First-principles data

Formula & Space group & Case & lab value & Functional & Remark & Result \\
\hline
AuPd$_{2}$Te$_{6}$ & P$\bar{3}$1c & - & - & r2SCAN meta-GGA & - & formation energy per atom -0.2 eV atom⁻¹ \\
C$_{3}$H$_{6}$S & P2$_{1}$/c & under 3 GPa & - & rVV10 & doubtful & effective mass of electrons 3.14 m₀ \\
Bi$_{2}$AuPd & P$\bar{3}$m1 & under 2 GPa & - & WC & - & average DOS within approximately ±0.2 eV of the Fermi level 0.434 states/eV per atom; average Fermi velocity 7.350 10⁵ m/s; modulus of rigidity (Hill average) 23.82 GPa; Hill Young's modulus E$_{H}$ 66.36 GPa; elastic constant C$_{11}$ 128.9 GPa; elastic constant C$_{12}$ 101.7 GPa \\
In$_{2}$Zn$_{2}$N$_{2}$SO & Pm & - & - & r2SCAN meta-GGA & - & formation energy per atom -0.6 eV atom⁻¹ \\
NbRe2S2Se4 & P3m1 & - & - & BEEF-vdW & - & atomic volume 22 Å3/atom \\
LaRbAs & Imm2 & - & - & r2SCAN meta-GGA & - & formation energy per atom -0.6 eV atom⁻¹ \\
orthorhombic germanium monosulfide & - & - & refractive index 3.5 (single crystal, 298 K, zero-frequency limit, electronic part only) & r2SCAN meta-GGA & - & energy at which optical absorption first reaches 10 per micrometre 2.158 eV; reflectance R at λ = 589 nm 39.07 %; RI at 589 nm 4.306; RI at 193 nm 1.618; Im(ñ) at 193 nm 2.792 \\
Ba3SrRh2O9 & P-3m1 & - & - & TASK & - & net spin moment 0.3 Bohr magnetons per atom \\
CdNaCl$_{3}$ & R$\bar{3}$ & - & - & HSE06 hybrid DFT & - & effective mass of electrons 0.40 m₀ \\
C$_{16}$H$_{6}$Cl$_{2}$N$_{4}$ & P2$_{1}$/c & - & volume 11.69 Å³/atom (296 K, diffraction) & DFT-LDA & - & atomic volume 10 Å3/atom \\
Mn2AlAu & P4/mmm & - & - & DFT (PBEsol) & - & formation energy per atom -0.1 eV atom⁻¹ \\
Li3ClI2 & Imm2 & - & - & TASK & - & harmonic mean of the directional hole effective masses 1.166 m₀ \\